Volume: theory against experiment

Gd2OSe2 (Pnma). Calculations give 21.92 Å³/atom with GGA-PBEsol, 21.82 Å³/atom with MACE-MPA-0+D3(BJ) (machine-learned potential), 22.71 Å³/atom with r²SCAN and 22.37 Å³/atom with r2SCAN+rVV10. Experiment gives 22.22 Å³/atom (153 K, diffraction).

Gd2Zn6Ge3 (P-62m). Calculations give 18.58 Å³/atom with PBE+U, 17.98 Å³/atom with r²SCAN and 18.53 Å³/atom with GGA-PBE. Measurements give 18.29 Å³/atom (diffraction).

palmierite-type Pb3V2O8. Calculations give 15.06 Å³/atom with GGA-PBE, 14.29 Å³/atom with r2SCAN+rVV10, 14.52 Å³/atom with r²SCAN, 14.62 Å³/atom with HSE06 and 14.53 Å³/atom with r2SCAN+U. Measurements give 16.27 Å³/atom (diffraction).

MnF3 (C2/c). Calculations give 12.65 Å³/atom with r2SCAN+U, 12.55 Å³/atom with HSE06+D3, 13.92 Å³/atom with PBE+U, 12.09 Å³/atom with r2SCAN+rVV10, 12.01 Å³/atom with r2SCAN+U+rVV10 and 13.63 Å³/atom with HSE06. Experiment gives 12.55 Å³/atom (diffraction).